Calculations on Co$_3$NiCu$_3$ in No. 42 with SevenNet-0 (machine-learned potential) yield an atomic volume of 11.3 Å3/atom.

With r2SCAN, we obtain for Ca4ZrPd5 in P4/mmm an atomic volume of 21.0 Å3/atom.

With PBEsol, we obtain for CaMnRuGe$_2$ in No. 119 an atomic volume of 17.2 Å3/atom.

With MACE-MPA-0 (machine-learned potential), we obtain for MgSe in No. 152 an atomic volume of 20.8 Å3/atom.

With PET-OMat-S (machine-learned potential), we obtain for Zr$_4$Pd$_3$PtIn$_8$ in No. 139 an atomic volume of 20.1 Å3/atom.

Calculations on Au$_2$InSn in No. 160 with PBEsol yield an atomic volume of 22.4 Å3/atom.

With r2SCAN, we obtain for CoPd2 in Immm an atomic volume of 13.9 Å3/atom.

With EAM (force field), we obtain for Pt5Ni in Pm an atomic volume of 14.4 Å3/atom.

With r2SCAN+D3(BJ)-ATM, we obtain for Hf$_2$Pt$_2$GaBi in No. 122 an atomic volume of 20.9 Å3/atom.

With CHGNet 0.3.0+D3(BJ) (machine-learned potential), we obtain for FeOCl-type ZrNCl an atomic volume of 19.8 Å3/atom. Experimentally, ZrNCl (R-3m) has a volume of 17.29 Å³/atom (diffraction).

With PBEsol, we obtain for Zn$_3$Cd$_5$S$_8$ in No. 6 an atomic volume of 22.6 Å3/atom.

With r2SCAN, we obtain for InAl$_4$AsPSb$_3$ in No. 8 an atomic volume of 27.0 Å3/atom.

With r2SCAN, we obtain for Ta$_5$W in No. 65 an atomic volume of 17.6 Å3/atom.

With PBEsol, we obtain for Ag$_{10}$AlCd in No. 12 an atomic volume of 16.7 Å3/atom.

With MACE-MPA-0 (machine-learned potential), we obtain for Cu$_2$Al$_2$SeTe$_3$ in No. 8 an atomic volume of 26.8 Å3/atom.

With SevenNet-l3i5 (machine-learned potential), we obtain for CdBiO$_3$ in No. 146 an atomic volume of 15.1 Å3/atom.